According to PBE+D3(BJ), cubic WSe3 (Pm-3m, #221) has a volume of 29.5 Å³/atom.
At the SevenNet-0 (machine-learned potential) level, tetragonal MnFePtNi9 (P4mm, #99) (remark: without LO-TO splitting) shows a highest zone-center phonon frequency of 272 cm-1.
At the PBE0 level, cubic Ba2SnTiO6 (Fm-3m, #225) (biaxially strained by +1% in the (001) plane) shows a calculated band gap of 4.84 eV.
At the rev-vdW-DF2 level, orthorhombic SnSiSe2F2 (Pmn21, #31) shows a density of 4.205 g/cm³, a mean distance to the nearest neighbour of 2.097 Å, a lattice constant a of 4.930 Å, a lattice constant b of 9.405 Å, a lattice constant c of 5.837 Å and a mean distance from the Se site to its first shell of neighbours of 2.432 Å.
According to PBEsol, BaSrZr2O6 (Pmm2) (remark: doubtful) has a hole mass (harmonic mean over directions) of 1.407 m_e.
According to RPBE, tetragonal Ti2Ag (I4/mmm, #139) (at a pressure of 1.5 GPa) has a calculated band gap of 0.00 eV.
At the r²SCAN level, body-centered cubic Ag shows a density of states within about 0.2 eV of the Fermi level of 0.272 states/eV per atom, a mean Fermi velocity of 14.38 10⁵ m/s, an elastic constant C11 of 94.87 GPa, an elastic constant C12 of 104.1 GPa and an elastic constant C44 of 55.44 GPa.
According to GFN1-xTB (tight binding), rhombohedral Ga3BP4 (R3m, #160) has a bulk modulus of 83 GPa.
At the PBE level, monoclinic Nb3AsP2 (Cm, #8) (Cm site ordering, fraction of unlike pairs = 42%) (remark: doubtful: it includes the strain energy of another functional's geometry) shows a formation energy of -0.91 eV/atom.
According to LDA, Cd3SO6 (P21/m) has a calculated band gap of 0.17 eV.
According to r²SCAN, LuGa2AlS6 (R3) has a calculated band gap of 1.58 eV.
At the GFN1-xTB (tight binding) level, monoclinic Ga4As3P (Cm, #8) (biaxially strained by -2% in the (001) plane) shows an energy relative to the unstrained cell of 6.434 meV/atom and a mean in-plane stress, positive in tension of -2.263 GPa.
At the PBEsol level, zinc-blende CdS (F-43m, #216) (+2% uniaxial deformation along [001]) shows a calculated smallest direct gap of 0.971 eV. Measurements on unstrained CdS (sphalerite, F-43m) find a band gap of 2.42 eV (298 K).
At the PBE+D3 level, a 2D sheet of MgCdCl4 shows an electron affinity of 3.69 eV.
At the PET-MAD-S 1.6 (machine-learned potential) level, tetragonal SnGeSi14 (P-42m, #111) shows an elastic constant C44 of 62.54 GPa.
According to CHGNet 0.3.0 (machine-learned potential), GaAl3N4 (P-4m2) (-3.6% biaxial strain in the (110) plane, other dimensions held) has an energy relative to the unstrained cell of 38.68 meV/atom and a mean in-plane stress, positive in tension of -15.88 GPa.
At the vdW-DF-cx level, trigonal CsAu3O2 (P-3m1, #164) (biaxially strained by -1.5% in the (10-10) plane) (remark: doubtful: it relaxed to a cell whose proportions differ from the given one's by over 8%) shows a volume of 21.7 Å³/atom.
At the PW91 level, tetragonal MnFePd (I4mm, #107) (+3.6% shear, axes [001] and [100]) shows a calculated band gap of 0.00 eV.
At the PBEsol+D3 level, rhombohedral Zn5S3Te2 (R3m, #160) shows a hole mass (harmonic mean over directions) of 0.229 m_e.
At the PET-MAD-S 1.6 (machine-learned potential) level, rhombohedral Ta2CGe (R-3m, #166) shows an elastic constant C44 of 53.06 GPa, a Poisson's ratio (Hill average) of 0.324, a longitudinal speed of sound in a polycrystal of 4.404 km/s, a transverse speed of sound in a polycrystal of 2.245 km/s and an elastic Debye temperature of 309.0 K.
At the r²SCAN level, rhombohedral ZnCdGeSiO6 (R3, #146) (+2% uniaxial deformation along [0001]) shows a lattice constant a of 4.940 Å, a lattice constant c of 14.71 Å, a density of 6.002 g/cm³, a mean distance to the nearest neighbour of 1.865 Å, a shortest distance from Ge to its first shell of neighbours of 1.853 Å and a longest distance from Ge to its first shell of neighbours of 1.960 Å.
According to PW91+U, a 2D sheet of NiF2 has a net magnetic moment of 0.67 μB/atom.
According to PBEsol, orthorhombic HfZr2SnO8 (C222, #21) has a mean electron effective mass of 0.97 m_e.
At the SevenNet-0 (machine-learned potential) level, cubic Mn (Fm-3m, #225) shows a volume of 10.8 Å³/atom. When Mn (I-43m) is measured, the volume is 12.20 Å³/atom (diffraction).